Crystal  Symmetry  Theory  Magnetic moment per atom [μ_B/atom]  lab value
NaEu4S5  I4/m  r2SCAN+rVV10  2.70  -
LiBaCuF6  P312  r2SCAN  0.00  -
ZrNi2Ir  P4/mmm  r2SCAN  0.11  -
MoNi5Pt6  Cmmm  r2SCAN  0.35  -
CuTcCl6  C2/m  r2SCAN+rVV10  0.00  -
KCu7CdO2(SeO3)2Cl9  C2/m  r2SCAN  0.00  -
Sr6NiRu2O12  C2/m  r2SCAN+U  0.00  -
RaY2Mn2O7  I4/mmm  r2SCAN+U  0.67  -
Ta3VO8  Cm  r2SCAN+U  0.00  -
K3Mn4F12  Im-3m  r2SCAN+U  1.00  -
BaF3  R-3m  r2SCAN  0.00  -
GdCCl  C2/m  r2SCAN+rVV10  0.00  -
Tl4CePu3S8  R-3m  r2SCAN+rVV10  1.00  -
Co5RhO8  R-3m  r2SCAN+U  0.00  -
LaAgCu2F8  I-4  r2SCAN  0.17  -
Fe8Co2Ge  C2/m  r2SCAN  2.27  -
YbB2C  P42/mbc  r2SCAN  0.00  -
CuNiCoF6  C2/c  r2SCAN+U  0.44  -
Y5CoIn2  Pbam  r2SCAN  0.00  -
ZrTi2Ga2  P4/mbm  r2SCAN  0.00  -
MgV4O8  Pm  r2SCAN+U  0.46  -
Y2Ni16Al  R3m  r2SCAN  0.33  -
Heusler Co2MnGa  Fm-3m  r2SCAN  1.10  saturation moment per atom = 1.012 μB (L21 full Heusler (Cu2MnAl type), magnetometry)
Cu2MgO4  R3m  r2SCAN  0.00  -
Rb2TcI4Br2  C2/m  r2SCAN+rVV10  0.00  -
Cu3MnS4  I-42m  r2SCAN  0.25  -
PuB6  Pm-3m  r2SCAN  0.00  -
Fe3AsN  I4/mcm  r2SCAN  0.00  -
AmMg3P3  P63/mmc  r2SCAN  0.00  -
hexagonal Sc3In  P63/mmc  r2SCAN  0.47  saturation moment per atom = 0.0413 μB
YZrFe8B2  P6/mmm  r2SCAN  1.36  -
Li4HfRuO6  C2  r2SCAN  0.00  -